Simulation summary

Crystal & Space group & Case & Theory & Remark & Result & observed \\
\hline
CuO$_6$V$_2$ & P$\bar{1}$ & -1.5% biaxial strain in the (010) plane & PBEsol & - & maximum spin magnetic moment on a single atom 0.554 Bohr magnetons; elastic strain energy 4.692 meV per atom & unstrained CuO6V2 (triclinic, P-1): ordered moment = 0.72 μB (for Cu, 0 K, powder neutron diffraction with NMR extrapolation) \\
Co$_4$Fe$_2$InSi & R$\bar{3}$m & +3% biaxial strain in the (0001) plane & PBE & - & maximum spin magnetic moment on a single atom 2.896 Bohr magnetons; elastic strain energy 19.85 meV per atom; ⟨σ$_∥$⟩ (tension positive) 9.083 GPa & - \\
K2FeAs2O7 & P-421m & - & PBE+U & - & maximum spin magnetic moment on a single atom 3.730 Bohr magnetons & - \\
AgBiEu & P6$_3$/mmc & +2% biaxial strain in the (0001) plane & PBE & - & maximum spin magnetic moment on a single atom 7.050 Bohr magnetons & - \\
Fe6Pd7In13 & R-3 & - & PBE & - & maximum spin magnetic moment on a single atom 2.440 Bohr magnetons & - \\
ZnFeGa4O8 & F-43m & at 9 GPa & LDA & - & maximum spin magnetic moment on a single atom 3.419 Bohr magnetons & - \\
V2TaNbO8 & Immm & spins ferromagnetic & LDA+U & - & maximum spin magnetic moment on a single atom 1.791 Bohr magnetons & - \\
CoSe & P6$_3$/mmc & - & PBE & doubtful & maximum spin magnetic moment on a single atom 0.179 Bohr magnetons & - \\
F$_2$NaNiO & P$\bar{1}$ & - & PBE+U & - & maximum spin magnetic moment on a single atom 2.140 Bohr magnetons & - \\
F$_3$FeNa & Cmcm & - & PBE & - & maximum spin magnetic moment on a single atom 3.659 Bohr magnetons & F3FeNa (Pnma): ordered moment = 4.25 μB (for Fe, at 2 K, by neutron diffraction, on a powder) \\
rhombohedral BiFeO$_3$ & R3c & +0.75% biaxial strain in the (0001) plane & PBEsol & - & maximum spin magnetic moment on a single atom 3.621 Bohr magnetons; elastic strain energy 1.110 meV per atom; ⟨σ$_∥$⟩ (tension positive) 2.247 GPa & unstrained BiFeO3 (R3c): ordered moment = 3.8 μB (for Fe, approximate) \\
FeIn$_2$O$_4$ & Imma & - & PBE+U & - & maximum spin magnetic moment on a single atom 3.740 Bohr magnetons & - \\